Mg2TaN3 (magnesium tantalum nitride) (C2/c), (1 1 0) facet, 9.9 Å film by HSEsol -> calculated band gap 3.0 eV
SrPtGa3 (I4mm), Au substituting for Pt, 1 in 5 by SG4 -> near-Fermi-level density of states (DOS, window half-width ≈ 0.4 eV) 0.419 states/eV per atom
intermetallic Ca2Pt2Cd(0 1 0) (Immm), 11.6 Å film by r2SCAN+SOC (remark: doubtful: it includes the strain energy of another functional's geometry) -> surface energy per unit area 1.1 J/m²
delta-Ni2Al3 (P-3m1) by PBEsol+DMFT -> calculated band gap 0.0 eV
Mo3S5Te, neutral missing Mo atom (next to 5 S and 1 Te) in a sheet, 27-atom cell by HSEsol -> largest local spin magnetic moment μ_spin 0.325 Bohr magnetons
intermetallic Ta3W2Mo3 (Immm) by r2SCAN+SOC -> near-Fermi-level density of states (DOS, window half-width ≈ 0.2 eV) 0.453 states/eV per atom
intermetallic Hf5RuRh4(1 1 0) (P4/mmm), 9.3 Å film by r2SCAN meta-GGA -> work function Φ 4.1 eV
Ca2RuH6 (calcium ruthenium hydride) (Fm-3m) by DFT (PBEsol) -> speed of sound (longitudinal, polycrystalline) 5.906 km s⁻¹, polycrystalline transverse sound velocity 3.574 km s⁻¹, θ_D from elastic constants 545.5 K
ordered GeS0.25Se0.75 (P2_1), Ga-for-Ge substitution (site 4 of 4), 1 in 16 by rVV10 -> calculated maximum gap around the Fermi energy 0.613 eV, calculated energy gap between occupied and unoccupied states 0.000 eV [measured: GeS0.25Se0.75 (alloy, Pnma): band gap = 1.27 eV (nanostructure, diffuse reflectance)]
intermetallic MgCu2In (Fm-3m) by PET-OMat-S (machine-learned potential) -> lowest optical phonon frequency at Γ (imaginary shown as negative) 99.73 cm^-1
AuSn4Sb (C2/c), (001) surface, 8.8 Å film by DFT (PBEsol) -> average distance from each atom to its closest neighbor 2.813 Å, slab thickness between the outermost nuclei 7.111 Å, shortest interatomic distance d_min 2.701 Å
CsInF3 (cesium indium fluoride) (R-3), O-for-F substitution, 1 in 18 by r2SCAN meta-GGA (remark: doubtful) -> net magnetic moment of the simulation cell (spin only) 0.125 Bohr magnetons, largest local spin magnetic moment μ_spin 0.025 Bohr magnetons
ordered GaP0.5Sb0.5(0 1 0) (Cm), 8.2 Å film by HSE06 hybrid DFT -> calculated band gap 1.5 eV
VMoSi (vanadium molybdenum silicide) (P-62m), (10-10) facet, 23.0 Å film by r2SCAN+SOC -> calculated band gap 0.0 eV
Li3Al2GaO6 (lithium aluminum gallium oxide) (Cm) by evGW@r2SCAN -> calculated band gap 4.9 eV
ZrSn3Se8 (zirconium tin selenide) (P2/m), sheet, 1 layer by r2SCAN+D3(BJ) -> ΔE_f -0.6 eV per atom
intermetallic Fe2Pt3Ni (P4/mmm) by EAM (force field) -> lowest optical phonon frequency at Γ (imaginary shown as negative) 63.75 cm^-1
intermetallic Ag13In3 (Amm2), Hg-for-In substitution (next to 11 Ag and 1 In), 1 in 6 by DFT (PBEsol) (remark: doubtful) -> near-Fermi-level density of states (DOS, window half-width ≈ 0.4 eV) 0.261 states/eV per atom
Ca4BiSb3O14 (C2/m) by r2SCAN meta-GGA -> volume per atom 13 A^3/atom
TiTaAlN (titanium tantalum aluminum nitride) (P-6m2), (11-20) facet, 6.0 Å film by r2SCAN meta-GGA -> surface energy per unit area 2.4 J/m²
In5GaAs6 (indium gallium arsenide) (P3m1), P-for-As substitution (site 6 of 6), 1 in 18 by r2SCAN+D3(BJ)-ATM -> substitutional energy 0.0 eV
Y2CuAs2 (P63/mmc) by vdW-DF3-opt1 -> near-Fermi-level density of states (DOS, window half-width ≈ 0.4 eV) 0.315 states/eV per atom
YbPd2Si2 (I4/mmm), neutral Yb vacancy, 25-atom cell, from the pure elements by MS-B86bl (remark: doubtful: it includes the strain energy of another functional's geometry) -> E_form 3.7 eV
La2GaSi3 (lanthanum gallium silicide) (Fmmm), K-for-La substitution (next to 4 Ga and 8 Si), 25% K by HISS+SOC -> near-Fermi-level density of states (DOS, window half-width ≈ 0.4 eV) 0.368 states/eV per atom